Fe [Fm-3m]
functional: DFT-PBE
remark: doubtful
elastic tensor component C$_{44}$: 242.3 GPa
Poisson's ratio (Hill): 0.249
v$_L$ (polycrystal): 7.549 km/s
polycrystalline transverse sound velocity: 4.363 km/s
θ$_D$^el: 664.4 K
observed: Fe (Im-3m): Poisson's ratio 0.29 (polycrystal, 295 K), longitudinal speed of sound 5960 m/s, transverse speed of sound 3230 m/s (from measured elastic properties), Debye temperature 467 K (bulk Fe, approximate value)

tetragonal SnTaBa$_2$O$_6$ [P4/mmm, no. 123]
functional: MACE-MPA-0 (machine-learned potential)
elastic tensor component C$_{44}$: 66.92 GPa
Poisson's ratio (Hill): 0.210
v$_L$ (polycrystal): 5.131 km/s
polycrystalline transverse sound velocity: 3.109 km/s
θ$_D$^el: 414.4 K

bct Si [I4/mmm]
functional: GFN1-xTB (tight binding)
elastic tensor component C$_{44}$: 36.01 GPa
Poisson's ratio (Hill): 0.305
Vickers hardness predicted by an empirical model: 5.255 GPa
v$_L$ (polycrystal): 7.845 km/s
polycrystalline transverse sound velocity: 4.155 km/s
θ$_D$^el: 485.2 K
observed: Si (Fd-3m): Poisson's ratio 0.22 (polycrystal, polysilicon), microindentation hardness 11.28 GPa, longitudinal speed of sound 9.2 km/s, transverse speed of sound 5420 m/s (average value); Si (phase not stated): Debye temperature 645 K (low-temperature value)

rhombohedral SnPbSe$_2$ [R$\bar{3}$m, no. 166]
functional: PET-OMat-S (machine-learned potential)
elastic tensor component C$_{44}$: 38.39 GPa
Poisson's ratio (Hill): 0.285
v$_L$ (polycrystal): 3.321 km/s
polycrystalline transverse sound velocity: 1.819 km/s
θ$_D$^el: 196.8 K

trigonal Sn$_2$CuPd [P$\bar{3}$m1, no. 164]
functional: SevenNet-0 (machine-learned potential)
elastic tensor component C$_{44}$: 30.50 GPa
Poisson's ratio (Hill): 0.419

tetragonal Cd$_6$S$_5$Se [P$\bar{4}$m2, no. 115]
functional: PET-OMAD-S+D3(BJ) (machine-learned potential)
elastic tensor component C$_{44}$: 22.38 GPa
Poisson's ratio (Hill): 0.392
v$_L$ (polycrystal): 4.016 km/s
polycrystalline transverse sound velocity: 1.692 km/s
θ$_D$^el: 196.0 K

cubic silver [Fm$\bar{3}$m, no. 225]
functional: DFT (LDA)
elastic tensor component C$_{44}$: 59.01 GPa
Poisson's ratio (Hill): 0.373
v$_L$ (polycrystal): 4.138 km/s
polycrystalline transverse sound velocity: 1.862 km/s
θ$_D$^el: 248.0 K
observed: C44 46.12 GPa (300 K, adiabatic), Poisson's ratio 0.37 (fcc, 298 K), longitudinal speed of sound 3640 m/s, transverse speed of sound 1.61 km/s (polycrystal, 295 K), Debye temperature 227 K (from the heat capacity)

Ru2Ni [P63/mmc]
functional: SevenNet-l3i5 (machine-learned potential)
elastic tensor component C$_{44}$: 64.77 GPa
Poisson's ratio (Hill): 0.341
v$_L$ (polycrystal): 5.568 km/s
polycrystalline transverse sound velocity: 2.735 km/s
θ$_D$^el: 385.4 K

ScBiFe2O6 [R3]
functional: MACE-MPA-0 (machine-learned potential)
elastic tensor component C$_{44}$: 51.08 GPa

rhombohedral BiSbSe$_3$ [R3m, no. 160]
functional: PBE+D3
elastic tensor component C$_{44}$: 20.88 GPa

HfSiSe [P4/nmm]
functional: PBE+D3(BJ)
elastic tensor component C$_{44}$: 99.97 GPa
Poisson's ratio (Hill): 0.218

cubic ruthenium [Fm$\bar{3}$m, no. 225]
functional: DFT-PBE
elastic tensor component C$_{44}$: 241.4 GPa
Poisson's ratio (Hill): 0.251
v$_L$ (polycrystal): 6.738 km/s
polycrystalline transverse sound velocity: 3.887 km/s
θ$_D$^el: 535.1 K
observed: Ru (P63/mmc): longitudinal speed of sound 6.78 km/s (single crystal, 295 K), Debye temperature 555 K (compiled low-temperature limit); Ru (hcp, P63/mmc): Poisson's ratio 0.251, transverse speed of sound 3740 m/s